Computed values

Nd28C2O41 [P-1] by DFT-r2SCAN => volume per atom 16 Å³/atom
Li-La-Pt-In compound Li3LaPt2In2 [R-3m] by DFT-r2SCAN => volume per atom 20 Å³/atom
TaW2Mo2 [I4/mmm] by DFT-r2SCAN => volume per atom 16 Å³/atom
VF4 [P21/c] by r²SCAN+U+rVV10 => volume per atom 12 Å³/atom [experimental value: volume 12.83 Å³/atom (diffraction)]
GdRu2Si [Cmcm] by DFT-r2SCAN => volume per atom 18 Å³/atom
magnesium selenide MgSe [Cmc21] by DFT-r2SCAN => volume per atom 26 Å³/atom
Ca4ZrN4 [I4/m] by r²SCANh => volume per atom 17 Å³/atom
Co-Os-Al compound Co2OsAl3 [P-3m1] by DFT-r2SCAN => volume per atom 12 Å³/atom